First-principles data

K4Na2O3 in C2/m by HSE06 => formation energy -1.0 eV per atom
Fe5Na2O8 in P-4 by r²SCAN => net magnetic moment 0.3 μB per atom
Ag2Cs2Te4Zr in P42/mcm by HSE06 => calculated least direct gap 2.37 eV
ClTl in P-6m2 by HSE06 => calculated least direct gap 3.22 eV [lab value: ClTl (CsCl structure, Pm-3m): smallest direct gap 3.41 eV (4.2 K, X6+ to X6-)]
As2SSe2 in Cmc21 by HSE06+D3 => calculated band gap 1.9 eV [lab value: As2SSe2 (amorphous): optical gap 1.62 eV (298 K, glass; edge at 15% transmission, 0.178 cm thick (absorption about 8 cm-1), optical transmission)]
Be2Gd2O5 in C2/c by a learned potential, harmonic, on a structure that the potential relaxed and DFT didn't => lowest optical phonon at Γ (negative if imaginary) by a learned potential -75 cm⁻¹, highest phonon at Γ without the LO shift by a learned potential 876 cm⁻¹, lowest phonon among the waves that double the cell (negative if imaginary) by a learned potential -84 cm⁻¹, most imaginary phonon (negative, or 0 if there is none) by a learned potential -84 cm⁻¹, top of the phonon spectrum by a learned potential 924 cm⁻¹
MgZr2Co2Si3 in Cmcm by r²SCAN => net magnetic moment 0.0 μB per atom
Cs4S5Sb2 in C2 by r²SCAN+rVV10 => net magnetic moment 0.0 μB per atom
F6MgPb in R-3 by HSE06 => volume 15 Å³ per atom [lab value: volume 13.88 Å³/atom (diffraction)]
AsF6In in R-3 by r²SCAN => volume 15 Å³ per atom
La2Ni2O5 in C2/c by r²SCAN+U => volume 13 Å³ per atom
CuMgMn3O8 in C2/m by r²SCAN => formation energy -1.8 eV per atom
Bi8Cu2Mn7 in P-3m1, transition: Curie by PBE linear response, mean field => mean-field Curie temperature by linear response 647 K
RbGeH3 in Pnma by r²SCAN+rVV10 => energy above competing phases -47 meV/atom
AsP3Sc4 in R-3m by r²SCAN => volume 19 Å³ per atom
Be2F13Hg2V2 in P-1 by r²SCAN+U (remark: the magnetic order is undecided) => net magnetic moment 0.2 μB per atom